{"compound": "Li2LuMnSe4", "space_group": "P2/m", "method": "r2SCAN", "volume [A^3/atom]": 21}
{"compound": "monoclinic C16H6Cl2N4", "space_group": "P21/c, #14", "system": "under 1.5 GPa", "measured": "C16H6Cl2N4 (P21/c) at ambient pressure: volume 11.69 Å³/atom (296 K, diffraction)", "method": "HSE06+D3(BJ)", "volume [A^3/atom]": 10}